Simulation summary

* Ta₂V₂WFe (P4mm, No. 99): r2SCAN (remark: doubtful) magnetic moment 0.01 Bohr magnetons per atom
* AgAlSeTe (I2₁2₁2₁, No. 24): PBEsol frequency of the lowest Γ-point optical mode (negative values denote imaginary frequencies) 24.41 1/cm
* Mg₃BeN₂O (P4/mmm, No. 123): PET-OMAD-S (machine-learned potential) (remark: without LO-TO splitting) highest optical phonon frequency at Γ 1259 1/cm
* BaGa3Al (I4mm): OFR2 V/N 22.1 Å³/atom
* CdIn₂SiO₆ (R3̄, No. 148): PBEsol frequency of the lowest Γ-point optical mode (negative values denote imaginary frequencies) 96.29 1/cm, average high-frequency dielectric constant 4.839, lattice thermal conductivity at 300 K, averaged over x, y and z 5.779 W/m·K, lattice thermal conductivity perpendicular to the c axis at 300 K 5.522 W/m·K, c-axis lattice thermal conductivity at 300 K 6.292 W/m·K, κ_l,avg (300 K, no isotope scattering) 5.802 W/m·K
* TiMo₂Se₆ (P3m1, No. 156), -1.5% biaxial strain in the (0001) plane: r2SCAN+D3(BJ) frequency of the lowest Γ-point optical mode (negative values denote imaginary frequencies) 20.92 1/cm
* CsNa₂BN₂ (I4/mmm, No. 139): PBEsol+D3(BJ) (remark: doubtful) m_e* 0.35 mₑ
* AgLa₂Y (I4̄m2, No. 119), on the lattice of MgLa2Y: HSE06 calculated bandgap energy 0.00 eV
* SrClBr (R3̄m, No. 166), +1% biaxial strain in the (11-20) plane: r2SCAN+D3(BJ)-ATM average high-frequency dielectric constant 2.917, mean long-wavelength refractive index 1.708
* YIn2S3 (P-3m1): HSE06 (remark: without LO-TO splitting) highest optical phonon frequency at Γ 261 1/cm
* NbSn₂ (I4/mcm, No. 140): r2SCAN+D3(BJ)+SOC V/N 22.1 Å³/atom [expt.: NbSn2 (Fddd): volume = 22.12 Å³/atom (diffraction)]
* InAl2P2As (I-4m2): r2SCAN formation energy from the elements -0.58 eV per atom
* CaMoO₄ (I4₁/amd, No. 141): PBEsol c44 23.49 GPa, highest phonon frequency at q = 0 for the cell used in the calculation 926.0 1/cm, isotropic Poisson ratio (VRH) 0.342, polycrystalline longitudinal sound velocity 5.529 km/s, aggregate shear-wave velocity V_S 2.713 km/s, elastic Debye temperature θ_D 369.7 K [expt.: CaMoO4 (I41/a): Poisson's ratio = 0.29, transverse speed of sound = 3.06 km/s (293 K, Hill average from single-crystal elastic constants), Debye temperature = 432.8 K (298 K, from elastic constants, Hill average from single-crystal elastic constants, ultrasonic pulse); CaMoO4 (tetragonal, I41/a): longitudinal speed of sound = 5.601 km/s (single crystal, 298 K, Hill average of single-crystal constants, adiabatic, ultrasonic pulse)]
* SrHOI (P63mc), -3% biaxial strain in the (0001) plane: PBEsol calculated bandgap energy 3.31 eV
* ordered PbS₀.₇₅Se₀.₂₅ (P4/mmm, No. 123): PBEsol V/N 26.4 Å³/atom
* In3Sc2Au2Zn (P-4m2): BLYP (remark: doubtful: it includes the strain energy of another functional's geometry) formation energy from the elements -0.31 eV per atom
* KSrHgSb (F4̄3m, No. 216): PBEsol formation energy from the elements -0.63 eV per atom
* ordered In₀.₅Al₀.₅Cl₃ (C2, No. 5), -0.5% biaxial strain in the (001) plane: HSE06+BSE lowest direct exciton binding energy 1.302 eV, energy of the lowest optically active exciton 4.307 eV, refractive index at λ = 589 nm from the Bethe–Salpeter equation 1.944
* In₅GaAs₂Sb₄ (P3m1, No. 156): PBEsol V/N 31.5 Å³/atom
* Ti₃Rh (Cmcm, No. 63): LDA formation energy from the elements -0.47 eV per atom
* ordered Mo₀.₅W₀.₅Au₄ (Cmmm, No. 65): r2SCAN+rVV10 DOS near E_F (about ±0.2 eV) 0.452 states/eV per atom
* defect chalcopyrite CdAl₂Se₄ (I4̄, No. 82): HSE06+BSE refractive index at λ = 589 nm from the Bethe–Salpeter equation 2.721
* TiCoPtAl (I-4m2): HSE06 (remark: without LO-TO splitting) highest optical phonon frequency at Γ 363 1/cm
* NaSrAlH₆ (F4̄3m, No. 216): LDA m_e* 0.50 mₑ